Computed values

Task: estimate the PET-OMat-S (machine-learned potential) result for Ta<sub>2</sub>P<sub>3</sub> (C2/m, No. 12) (remark: without LO-TO splitting).
Answer: highest zone-center phonon frequency 423 cm-1

Q: What does MACE-MPA-0 (machine-learned potential) give for LaMgPO (R-3m) (remark: without LO-TO splitting)?
A: The highest zone-center phonon frequency is 435 cm-1.

Task: estimate the SevenNet-0 (machine-learned potential) result for rock-salt yttrium monoselenide (at 4.5 GPa) (remark: without LO-TO splitting).
Answer: highest zone-center phonon frequency 196 cm-1

Task: estimate the DFT-PBEsol result for RbPH (P1) (remark: without LO-TO splitting).
Answer: highest zone-center phonon frequency 2091 cm-1

Task: estimate the PET-OMat-S (machine-learned potential) result for TaCo<sub>2</sub>Pd (Pmmn, No. 59) (remark: without LO-TO splitting).
Answer: highest zone-center phonon frequency 240 cm-1

Q: What does PET-OMAD-S (machine-learned potential) give for Sc3RuIr2Al3 (P-62m) (remark: without LO-TO splitting)?
A: The highest zone-center phonon frequency is 352 cm-1.

Q: What does EAM (force field) give for CoPt<sub>5</sub>Cu<sub>4</sub> (P4/mmm, No. 123) (remark: without LO-TO splitting)?
A: The highest zone-center phonon frequency is 243 cm-1.

Q: What does PET-OMat-S+D3(BJ) (machine-learned potential) give for BiSbSe2Te (R-3m) (remark: without LO-TO splitting)?
A: The highest zone-center phonon frequency is 185 cm-1.
Measurements on BiSbSe2Te (alloy, R-3m) find a highest zone-centre phonon of 186.6 cm⁻¹ (5 K, Raman).